formula  space group  measured  functional  remark  result
scheelite erbium vanadate  -  -  r2SCAN  4f levels left out  calculated band gap 3.04 eV
CuCrF6  P21/m  -  r2SCAN+U  -  formation energy -2.37 eV per atom
BeCN2  R3m, rhombohedral  -  r2SCAN+rVV10  -  lowest optical vibration at Γ 245 cm⁻¹; highest vibration at Γ, with the longitudinal shift 2417 cm⁻¹
K2PtBr6  P21/c  K2PtBr6 (Fm-3m): volume 30.80 Å³/atom (diffraction)  r2SCAN+D3  -  volume 29.8 Å³ per atom
CoPd2Se4  C2/m, monoclinic  -  r2SCAN  -  formation energy -0.27 eV per atom
AgSn2SbSe4  C2/m  -  HSEsol  -  magnetic moment 0.00 μB per atom
ZrPdAuSi2  I-4m2, tetragonal  -  PBE  -  formation energy -0.56 eV per atom
Na5TlO4  P21212, orthorhombic  -  r2SCAN  -  magnetic moment 0.00 μB per atom
CaMn2Sb2  I41md, tetragonal  -  r2SCAN  -  density 4.97 g/cm³; energy above competing phases 41 meV/atom; cohesive energy 3.33 eV/atom
Cs2SnI  I-4, tetragonal  -  r2SCAN+rVV10  -  volume 52.4 Å³ per atom
MgGe2Se3  P-3m1, trigonal  -  DD-RSH-CAM with spin-orbit coupling  -  calculated excess of the least direct gap over the band gap by DD-RSH-CAM 0.00 eV
Cu2ZnB2S5  C2, monoclinic  -  r2SCAN  -  calculated band gap 2.09 eV
CsRbAu2I6  I-4m2, tetragonal  -  HSE06  -  calculated band gap 0.71 eV
Ti2Rh  I4/mcm, tetragonal  Ti2Rh (phase not stated): density 6.76 g/cm³  PBE  -  density 6.63 g/cm³; energy above competing phases 188 meV/atom; cohesive energy 5.87 eV/atom; states at Fermi level 1.98 per eV per atom
Cr3O2F4  P21/c, monoclinic  -  r2SCAN+U  -  density 4.36 g/cm³
Lu3Cu3Sb4  I-43d  -  r2SCAN+rVV10  -  magnetic moment 0.00 μB per atom
Li2BeOF2  R3m, rhombohedral  -  r2SCAN  -  formation energy -3.07 eV per atom
Pb3AlF9·H2O  P-1, triclinic  -  r2SCAN+rVV10  -  magnetic moment 0.00 μB per atom
Tc6N  P-31m, trigonal  -  r2SCAN  -  magnetic moment 0.00 μB per atom
La2NbSiN5  Ima2, orthorhombic  -  an optimally tuned hybrid (PBE-based)  -  tuned share of exact exchange at short range 14.3 %; spread of the Wannier function that it's tuned on 2.20 Å²
LuSbF6  P21/m, monoclinic  -  PBE  -  formation energy -3.12 eV per atom
Ag3Co2F7  P-1, triclinic  -  r2SCAN+U  -  density 5.96 g/cm³; energy above competing phases 26 meV/atom
ZrCu4Cd  F-43m, cubic  -  the RPA on formation and cohesion (on PBEsol's orbitals)  -  cohesive energy by the RPA 3.49 eV per atom
UV4P2  P42/mnm  -  r2SCAN  -  largest atomic moment 1.77 μB; magnetisation 0.00 T; size of the spin polarisation at Fermi level 0.0 %; lead of parallel spins over the best other order -14 meV per magnetic atom